Simulation summary

Ca₃AgGa₂ [P4/mmm, no. 123] was studied in LAK, where its ΔHf equals -0.37 eV atom⁻¹. NbOBr₂ [C2, no. 5] was studied in PBEsol (remark: doubtful: it includes the strain energy of another functional's geometry), where its ΔHf equals -1.71 eV atom⁻¹. In₂GaAlN₄ [P4̄2m, no. 111] (-1% biaxial strain in the (001) plane) was studied in HSE06, where its computed smallest valence-to-conduction band gap at the same k-point equals 1.909 eV. Within PET-MAD-S 1.6 (machine-learned potential), Zr₃Cu₄Ga₂ [P6̄2m, no. 189] is found to have a ΔHf of -0.41 eV atom⁻¹. Y₂ZnSi [Amm2, no. 38] was studied in PBEsol, where its V/N equals 22.2 Å3/atom. Within TASK, BaSr₃Mg₂As₄ [Cm, no. 8] (+1.5% uniaxial strain along [001]) is found to have a computed smallest valence-to-conduction band gap at the same k-point of 2.397 eV. Within r2SCAN, NaCd₂GaO₄ [I4̄2m, no. 121] (on the lattice of AgCd2GaO4) is found to have a lowest zone-center optical phonon frequency (negative if imaginary) of 96.06 cm-1. Within PBEsol, Al₅NP₃As [Imm2, no. 44] is found to have a shear sound speed (polycrystalline) of 4.105 km s⁻¹ and a Debye temperature from elastic wave velocities of 516.9 K. Ba₂AgO₂I [R3̄m, no. 166] was studied in DSH, where its computed smallest valence-to-conduction band gap at the same k-point equals 5.126 eV. MgZn₅O₆ [P3̄m1, no. 164] (+1% uniaxial strain along [0001]) was studied in r2SCAN, where its computed band gap Eg equals 1.92 eV. ordered VI₁.₂₅Br₀.₇₅ [Cm, no. 8] was studied in MACE-MPA-0+D3(BJ) (machine-learned potential) (remark: not the ground state), where its ΔHf equals -0.83 eV atom⁻¹. Ca₂CuO₃ [Immm, no. 71] was studied in HSE06 (remark: without LO-TO splitting), where its highest optical phonon frequency at Γ equals 649 cm-1. As measured, Ca2CuO3 (Immm) has a highest zone-centre phonon of 670 cm⁻¹ (powder, FTIR transmission). Within MN15-L, Ti₂Cr [Cmcm, no. 63] is found to have a density of states within about 0.2 eV of the Fermi energy of 1.271 states/eV per atom. Within PBEsol, Cu₃AsSeS₃ [R3m, no. 160] is found to have a V/N of 18.6 Å3/atom. Within N12, IrRuCuAl [F4̄3m, no. 216] (remark: without LO-TO splitting) is found to have a highest optical phonon frequency at Γ of 309 cm-1. Within PET-OMAD-S+D3(BJ) (machine-learned potential), ordered Mg₀.₅Cd₀.₅Te [P4̄m2, no. 115] (-1.2% biaxial strain in the (001) plane) is found to have a strain energy of 0.822 meV/atom and an avg. in-plane stress (+ = tension) of -0.349 GPa.